Calculated properties

formula	symmetry	case	method	remark	mean electron mass [electron masses]	experiment
PdPtK4F12	R-3m	-	DFT (PBE)	-	3.89	-
Zn3InGaO6	R3m	+3% uniaxial strain along [0001]	DFT (LDA)	-	0.15	unstrained Zn3InGaO6 (R-3m): electron mass = 0.2 m_e (Seebeck coefficient against carrier density)
Sn8S2Se5Te	Pm	-	DFT (PBE)	-	0.19	-
Sn2KBr5	I4/mcm	-	DFT (r2SCAN)	doubtful	0.40	-
InSbNAs	R3m	-	DFT (PBE)	doubtful: the gap is so narrow that the bands may be inverted	0.07	-
ordered WS0.25Se1.75	P3m1	+2.4% biaxial strain in the (0001) plane	PBE+D3(BJ)	-	0.45	-
GeSi2N4	Pm	+3% biaxial strain in the (001) plane	GFN1-xTB (tight binding)	-	0.79	-
GeSi2O6	C222	at 12 GPa	DFT (PBE)	-	0.57	-
GaRbF4	I-4m2	-	DFT (LDA)	-	0.57	-
TiS3	P21/m	-	PBE+D3(BJ)	doubtful: the gap is so narrow that the bands may be inverted	0.83	-
tetragonal BaO2	I4/mmm	-	WC	-	0.55	-
ordered Zr0.25Ti0.75O2	P2/m	-3% biaxial strain in the (100) plane	GFN1-xTB (tight binding)	doubtful	1.57	-